Co₃Nb₂Zn₂ in R3̄m, #166, spin-unpolarized; r2SCAN-L; volume 14 Å³ per atom
C₁₂H₃₆Br₂P₄Tc in I4̄2m, #121, P = 1 GPa; rVV10; change in volume -5.996 %
Bi₂K₂Rb₂Zn in R3̄m, #166; PBE0; theoretical band gap 1.6 eV
C₄Cl₄S₃ in P1̄, #2, P = 2 GPa; LDA; hole mass (harmonic mean over directions) 2.780 m_e
Au₄Ca₂GaGe₃ in P4̄m2, #115; MACE-MPA-0 (machine-learned potential); shear modulus (Hill average) 16.16 GPa; Young's modulus (Hill average) 45.02 GPa; elastic constant C11 93.84 GPa; elastic constant C12 42.80 GPa; elastic constant C13 67.76 GPa; elastic constant C33 101.2 GPa
C₅FeS₅ in C2/c, #15; r2SCAN+rVV10; formation energy 0.6 eV per atom
ZnS (zinc sulfide) in P6₃mc, #186; revPBE0; theoretical smallest direct gap 4.133 eV [expt.: ZnS (β, F-43m): band gap 3.6 eV (0 K)]
Ni₂PdSn in P4/mmm, #123; AM05 (remark: doubtful: it includes the strain energy of another functional's geometry); formation energy -0.2 eV per atom
BiRhSe in P2₁3, #198, P = 6 GPa; B3PW91; onset of strong absorption (10 per μm) 1.746 eV; reflectance at 589 nm 52.59 %; refractive index at 589 nm 6.005; extinction coefficient at 589 nm 1.262; refractive index at 193 nm 1.203; extinction coefficient at 193 nm 2.623
Au3TaS3Te in R3m; PBEsol (remark: without LO-TO splitting); highest zone-center phonon frequency 380 cm⁻¹
CoTe₃Y₄ in Cmmm, #65; r²SCAN; formation energy -1.2 eV per atom
K2Ti4O9 in C2/m, at 16 GPa; HSE06; theoretical band gap 5.0 eV [expt.: K2Ti4O9 (C2/m) at ambient pressure: band gap 3.54 eV (optical absorption edge)]
MgP₂Tl₂ in P6₃/mmc, #194; PBEsol; elastic constant C33 103.3 GPa; elastic constant C44 13.83 GPa; Poisson's ratio (Hill average) 0.314; longitudinal speed of sound in a polycrystal 3.407 km/s; transverse speed of sound in a polycrystal 1.773 km/s; elastic Debye temperature 205.6 K
C₄O₂Se₄ in P2₁/c, #14; MACE-MPA-0+D3(BJ) (machine-learned potential) (remark: doubtful: it relaxed to a cell whose proportions differ from the given one's by over 8%); formation energy 0.0 eV per atom
Co₂Ga₂Se₅ in P3̄m1, #164, P = 1.5 GPa; r2SCAN+rVV10; spin polarisation near the Fermi level 98.86 %; largest spin moment on one atom 1.162 μB
C8H16N2O8S2 in P-1, at 6 GPa; rVV10 (remark: doubtful: the cell isn't fully relaxed); lowest optical phonon at the zone centre (negative if imaginary) 54.67 cm⁻¹